First-principles data

In the lab, WO3 (P21/c) shows a smallest direct gap of 3.5 eV (direct optical gap, photoelectrochemical). DFT-PBE gives α-WO₃ [P4/nmm] a calculated smallest direct gap of 0.592 eV. DFT (LDA) predicts that TaTiSi₂ [Cmmm] has a density of states within about 0.2 eV of the Fermi level of 0.549 states/eV per atom and a mean Fermi velocity of 4.372 10⁵ m/s. DFT (r2SCAN) gives Ag₃Fe₃CrO₈ [C2/m] a largest spin moment on one atom of 3.980 μB. CHGNet 0.3.0 (machine-learned potential) predicts that L10 NiFe (remark: without LO-TO splitting) has a highest zone-center phonon of 155 cm⁻¹. In the lab, RuFeCoSi (F-43m) shows a saturation moment per atom of 1.2 μB (5 K, isothermal magnetisation). DFT (LDA) gives quaternary Heusler RuFeCoSi a magnetic moment of 1.1 μB per atom. revPBE predicts that MgSnAs₂ [P3m1] has a calculated band gap of 0.0 eV. DFT (LDA) gives Ga₂Al₃P₄As [R3m] (remark: doubtful: it includes the strain energy of another functional's geometry) a formation energy of -0.5 eV per atom. As measured, unstrained NbAs (Weyl semimetal phase, I41md) has a Debye temperature of 450 K (single crystal, calorimetric, thermal relaxation calorimetry). AM05 gives NbAs [I4₁md] (lattice parameters set to NbP values) an elastic constant C44 of 98.37 GPa, a Poisson's ratio (Hill average) of 0.319, a longitudinal speed of sound in a polycrystal of 6.897 km/s, a transverse speed of sound in a polycrystal of 3.558 km/s and an elastic Debye temperature of 475.4 K. PBE0 gives In₃AsSb₂ [I4̄m2] (remark: doubtful: the run may have ended in a false, metastable or unconverged electronic or spin state) a calculated smallest direct gap of 0.328 eV. PW91 predicts that TiMoN [P2₁/c] (remark: doubtful: it includes the strain energy of another functional's geometry) has a formation energy of -0.8 eV per atom. Stillinger-Weber (force field) predicts that ordered HgSe₀.₈Te₀.₂ [I4̄m2] (+2% [001] uniaxial strain) has a volume of 29 Å³ per atom. rVV10 gives PaOBr₃ [C2/m] (applied [100]–[010] shear of +1.2%) (remark: doubtful) a hole mass (harmonic mean over directions) of 2.073 m_e. PET-OMat-S (machine-learned potential) predicts that BaSnS₂ [P2₁/c] (biaxially strained by +3% in the (010) plane, cell otherwise fixed) has an energy relative to the unstrained cell of 12.22 meV/atom and a mean in-plane stress, positive in tension of 1.892 GPa. DFT-PBE predicts that beta1-V₂H (-3% equibiaxial strain in (001)) has a volume of 9 Å³ per atom. vdW-DF-cx predicts that RuWO₅ [Amm2] (remark: doubtful: it includes the strain energy of another functional's geometry) has a formation energy of -1.6 eV per atom. DFT (r2SCAN) gives Pb₆Zn₂S₃Se₅ [Pm] a density of 7.044 g/cm³, a mean distance to the nearest neighbour of 2.687 Å, a lattice constant a of 7.235 Å, a lattice constant b of 4.175 Å, a lattice constant c of 14.76 Å and a β of the conventional cell of 99.44 °. DFT (r2SCAN) gives Be₃InPBi₂ [P6̄m2] a formation energy of 0.2 eV per atom. DFT-PBEsol gives an isolated sheet of Bi₂SbAsSe₃Te₃ a lattice constant a of 4.105 Å, a lattice constant b of 7.133 Å, a mean distance to the nearest neighbour of 2.816 Å and a height between the outermost atoms of 7.298 Å. HSEsol predicts that a sheet of HfSSe has a calculated smallest direct gap of 2.383 eV. optB88-vdW predicts that cubic NbN (P = 2.5 GPa) has a mean Fermi velocity of 8.427 10⁵ m/s. DFT (r2SCAN) gives WSe₃ [Pm3̄m] (remark: without LO-TO splitting) a highest zone-center phonon of 229 cm⁻¹. DFT (r2SCAN) gives MgAgSb [F-43m] (+2.4% biaxial strain in the (001) plane) (remark: without LO-TO splitting) a highest zone-center phonon of 186 cm⁻¹. DFT (r2SCAN) gives LaYGa₂O₆ [P4/mmm] (remark: without LO-TO splitting) a highest zone-center phonon of 779 cm⁻¹. DFT (LDA) gives Mg₂CdSn₅O₈ [Pm] a volume of 17 Å³ per atom.